{"compound": "zinc-blende GaAs", "space_group": "F-43m", "system": "-2.4% biaxial strain in the (001) plane", "method": "PW91", "remark": "without LO-TO splitting", "top zone-centre optical mode [cm⁻¹]": 268, "experimental value": "unstrained GaAs (F-43m): highest zone-centre phonon = 269 cm⁻¹ (far-infrared ellipsometry)"}
{"compound": "YAlO3", "space_group": "R32", "method": "MACE-MPA-0+D3(BJ) (machine-learned potential)", "stiffness matrix element C44 [GPa]": 73.97, "isotropic Poisson ratio (VRH)": 0.311, "isotropic aggregate VP [km s⁻¹]": 7.773, "speed of sound (shear waves, polycrystal) [km s⁻¹]": 4.074, "elastic Debye temperature θD [K]": 600.9, "experimental value": "YAlO3 (perovskite structure, Pnma): longitudinal speed of sound = 8.12 km/s (polycrystal), transverse speed of sound = 4.57 km/s (polycrystal)"}
{"compound": "hcp Cu", "system": "(11-20)-plane biaxial strain: -1.2%", "method": "WC", "density of states within about 0.2 eV of the Fermi energy [states/eV per atom]": 0.321, "mean carrier speed at the Fermi energy [10⁵ m/s]": 9.673, "E_strain [meV atom⁻¹]": 2.723, "⟨σ∥⟩ (tension positive) [GPa]": -3.015}
{"compound": "HfSiC2", "space_group": "P3m1", "method": "PBEsol", "remark": "doubtful", "conduction-band effective mass [m_0]": 0.60}
{"compound": "Zr2CN", "space_group": "R-3m", "system": "+1% biaxial strain in the (0001) plane", "method": "RPBE", "cell volume per atom [Å³/atom]": 13.0}
{"compound": "PbGa2O4", "space_group": "Cc", "method": "PBEsol", "lattice parameter a [Å]": 5.253, "b [Å]": 9.367, "lattice parameter c [Å]": 8.564, "mass per unit volume [g/cm3]": 6.473, "mean NN distance [Å]": 1.905, "β (conventional cell) [deg]": 90.00}
{"compound": "AlN", "space_group": "P63/mmc", "system": "uniaxially strained by +1.5% along [11-20], zero transverse strain", "method": "PBEsol+D3", "remark": "doubtful", "conduction-band effective mass [m_0]": 0.43}
{"compound": "TiO2(B)", "space_group": "C2/m", "system": "uniaxial strain ε = -2% along [010]", "method": "r²SCAN", "lattice parameter a [Å]": 12.32, "b [Å]": 3.669, "lattice parameter c [Å]": 6.594, "mass per unit volume [g/cm3]": 3.727, "mean NN distance [Å]": 1.848, "smallest first-neighbour distance of titanium [Å]": 1.770, "experimental value": "TiO2 (C2/m): a = 12.179, b = 3.741, c = 6.525 Å (powder, diffraction, on the paper's own axes); unstrained TiO2 (TiO2(B), monoclinic, C2/m): density = 3.73 g/cm³"}